Computed values

When K2 Sn1 Sr1 Te4 (I-42m) (-0.75% axial strain in the [100] direction) is calculated with DFT-r2SCAN, the volume is 37.0 Å³ per atom.
We ran DFT (LDA) on Sr4PtAu (P4/mmm) and found that its volume is 32.1 Å³ per atom.
When La1 Sb1 Si1 Sn1 (Pmmm) is calculated with DFT-HSE06, the volume is 25.2 Å³ per atom.
We ran DFT (LDA) on half-Heusler HfPtGe (F-43m) (+2.4% uniaxial strain along [001]) and found that its volume is 18.6 Å³ per atom.
When Co4 Fe1 Ge3 (P4/mmm) is calculated with DFT-r2SCAN, the volume is 12.0 Å³ per atom.
When Al1 Co6 P4 (P-6m2) is calculated with PET-OMat-S (machine-learned potential), the volume is 11.2 Å³ per atom.
We ran spline MEAM (force field) on alpha-titanium and found that its volume is 17.4 Å³ per atom. In the lab, it shows a volume of 17.66 Å³/atom (diffraction).
We ran HSE12s on IrPdCuGa (F-43m) and found that its volume is 13.4 Å³ per atom.
We ran DFT-HSE06 on In3 Lu6 N2 P1 (C2/m) and found that its volume is 21.2 Å³ per atom.
When Ga1 Mn1 (Cmcm) is calculated with DFT-PBEsol, the volume is 13.1 Å³ per atom.
When Mg4 O5 Ta1 (I4/m) is calculated with DFT-PBEsol, the volume is 9.9 Å³ per atom.
We ran r2SCAN-L on Cu1 Pd1 Zn1 (I4mm) and found that its volume is 13.5 Å³ per atom.